DFT results

r²SCAN predicts that TaW (R3̄m) (remark: doubtful: it includes the strain energy of another functional's geometry) has an energy relative to the Cmmm structure of 486.4 meV/atom.
GGA-PBEsol gives La₂ScAlO₆ (I4/m) a lowest optical phonon at the zone centre (negative if imaginary) of -100.5 cm⁻¹, a mean electronic relative permittivity of 5.042, a long-wavelength refractive index (mean over directions) of 2.245 and a birefringence (extraordinary less ordinary index) of 0.098.
GGA-PBEsol gives RhNi₃Al₄ (P4/mmm) a volume of 12.1 Å³ per atom.
HSEsol gives Sr₃Fe₂O₅ (Immm) (-1% isotropic strain within the (001) plane) a largest spin moment on one atom of 3.336 μB. In experiments on unstrained Sr3Fe2O5 (Immm), the ordered moment is 2.76 μB (for Fe, 1.4 K, neutron powder diffraction).
GGA-PBEsol predicts that Ga₄PAsSb₂ (Cm) has a computed smallest direct gap of 0.160 eV.
GGA-PBE gives ordered Mg₀.₅Zn₀.₅O (P3m1) (+3% isotropic strain within the (0001) plane) a strain normal to the (0001) plane of -3.637 %.
PET-OMat-S (machine-learned potential) gives Mo3Ru6Ni (P3m1) (+1.5% uniaxial strain along [1-100], other dimensions held) an energy relative to the unstrained cell of 3.632 meV/atom and a uniaxial stress, positive in tension of 5.537 GPa.
GGA-PBE gives Rb2SrSnBr6 (P21/c) a density of 3.619 g/cm³, a mean distance to the nearest neighbour of 3.111 Å, a lattice constant a of 11.58 Å, a lattice constant b of 8.055 Å, a lattice constant c of 8.429 Å and a β of the conventional cell of 90.41 °.
LDA gives BaCaTi2O6 (Amm2) (-0.5% biaxial strain in the (001) plane) a computed smallest direct gap of 2.314 eV.
GGA-PBEsol predicts that ordered Cs₀.₇₅Rb₁.₂₅O (R3m) (remark: doubtful) has a hole mass (harmonic mean over directions) of 5.469 m_e.
PBE+D3(BJ) predicts that AlTaSe₄ (P6̄m2) (pressure: 0.5 GPa) (remark: doubtful) has a density of states within about 0.4 eV of the Fermi level of 0.679 states/eV per atom.
LDA gives NaS (P6̄2m) (pressure: 6 GPa) an enthalpy relative to the P63/mmc structure of 24.89 meV/atom.
LDA (VWN) predicts that NbN (P63mc) has a density of states within about 0.2 eV of the Fermi level of 0.297 states/eV per atom and a mean Fermi velocity of 3.263 10⁵ m/s.
GGA-PBE gives Nb₃W₄Mo (Cmm2) a lattice constant a of 3.212 Å, a lattice constant b of 4.546 Å, a lattice constant c of 18.36 Å, a density of 13.75 g/cm³, a mean distance to the nearest neighbour of 2.752 Å and a shortest distance from W to its first shell of neighbours of 2.724 Å.
r²SCAN predicts that trirutile CoTa₂O₆ (ferromagnetically ordered) has a lattice constant a of 4.749 Å, a lattice constant c of 9.138 Å, a density of 8.329 g/cm³ and a mean distance to the nearest neighbour of 1.993 Å. Experiment gives CoTa2O6 (trirutile, P42/mnm) a = 4.73, c = 9.16 Å.
GGA-PBE predicts that ScTiGa₂O₆ (R3) has a magnetic moment of 0.10 μB per atom.
rev-vdW-DF2 predicts that LiCO₂ (P2₁/c) (remark: doubtful) has an electron effective mass of 2.59 electron masses.
GGA-PBEsol gives Sr₂FeCuO₆ (Fm3̄m) (uniaxial strain ε = -1.2% along [111]) a density of states within about 0.2 eV of the Fermi level of 0.423 states/eV per atom, a spin polarisation near the Fermi level of -36.12 %, a largest spin moment on one atom of 2.302 μB and an energy relative to the unstrained cell of 1.172 meV/atom.
LAK gives In₃B₄N₇ (Cm) (pressure: 2 GPa) an electron effective mass of 0.49 electron masses.
MACE-MPA-0 (machine-learned potential) predicts that PbCdSeTe (R3m) (pressure: 1.5 GPa) has a volume of 28.4 Å³ per atom.
GLLB-SC gives GeBi₄Te₇ (P3̄m1) (uniaxial strain ε = -0.75% along [11̄00]) a computed band gap of 0.86 eV. As measured, unstrained GeBi4Te7 (P-3m1) has a band gap of 0.22 eV (0 K, intrinsic conductivity against temperature).
HSE06@PBE predicts that Sn₂SiGeO₈ (Pmmm) has a computed smallest direct gap of 2.976 eV.
GGA-PBEsol predicts that ZnHgTe2 (P4/mmm) has a density of states within about 0.2 eV of the Fermi level of 0.445 states/eV per atom and a mean Fermi velocity of 7.845 10⁵ m/s.
GGA-PBEsol gives Hf₃Zn (Pmm2) a density of states within about 0.2 eV of the Fermi level of 0.879 states/eV per atom.